DFT results

With DFT-r2SCAN, we obtain for tetragonal AlNaSi (P4/nmm, #129) an average DOS within approximately ±0.2 eV of the Fermi level of 0.097 states/eV per atom.

Measurements on CaTe (Fm-3m) at ambient pressure find a volume of 31.93 Å³/atom (diffraction). Calculations on NaCl-type CaTe (at p = 1.5 GPa) with DFT-r2SCAN yield an atomic volume of 31.4 A^3/atom.

Calculations on tetragonal HgSSe2Zn2 (I-4m2, #119) with DFT-PBEsol yield a θ_D^el of 227.3 K.

With WC, we obtain for bcc Ta (at p = 16 GPa) an average DOS within approximately ±0.2 eV of the Fermi level of 1.220 states/eV per atom and a mean magnitude of the group velocity on the Fermi surface of 6.627 10⁵ m/s.

With PET-OMAD-S (machine-learned potential), we obtain for tetragonal MoNTi (I-4m2, #119) a C44 of 90.44 GPa, a Poisson's ratio (Voigt–Reuss–Hill average) of 0.294, a longitudinal wave velocity of the polycrystalline aggregate of 6.952 km s⁻¹, a transverse acoustic velocity v_T in polycrystalline form of 3.757 km s⁻¹ and a θ_D^el of 550.3 K.

With PET-OMAD-S (machine-learned potential), we obtain for cubic NSc4Se3 (Pm-3m, #221) an atomic volume of 17.6 A^3/atom.

When AgBr (Fm-3m) is measured, the band gap is 2.5 eV (powder, UV-vis diffuse reflectance). Calculations on rock-salt AgBr (Fm-3m) with HSEsol yield a calculated energy gap of 1.86 eV.

As measured, unstrained InP (F-43m) has a volume of 25.03 Å³/atom (diffraction). Calculations on zinc-blende InP (uniaxial [111] strain of +2%) with Vashishta (force field) yield an atomic volume of 25.5 A^3/atom.

Calculations on ε-ZrH2 (I4/mmm) with DFT-PBEsol yield an average DOS within approximately ±0.2 eV of the Fermi level of 0.194 states/eV per atom, a mean magnitude of the group velocity on the Fermi surface of 4.503 10⁵ m/s, a shear modulus (VRH average) of 34.87 GPa, an E_Hill of 96.67 GPa, a C11 of 244.9 GPa and a C12 of 95.97 GPa.

Experiment gives BP (zinc blende, F-43m) at ambient pressure a highest zone-centre phonon of 794 cm⁻¹ (300 K, Raman scattering). With PET-OMAD-S (machine-learned potential), we obtain for cubic BP (at p = 20 GPa) (remark: without LO-TO splitting) a highest-frequency Γ mode without LO–TO splitting of 886 cm⁻¹.

As measured, PtRb2S2 (Immm) has a volume of 26.33 Å³/atom (diffraction). With PET-OMat-S+D3(BJ) (machine-learned potential), we obtain for orthorhombic PtRb2S2 (Immm, #71) an atomic volume of 25.8 A^3/atom.

As measured, Sc (P63/mmc) has a Debye temperature of 360 K (low-temperature value). Calculations on hcp Sc (P63/mmc, #194) with DFT-PBEsol yield a θ_D^el of 380.4 K.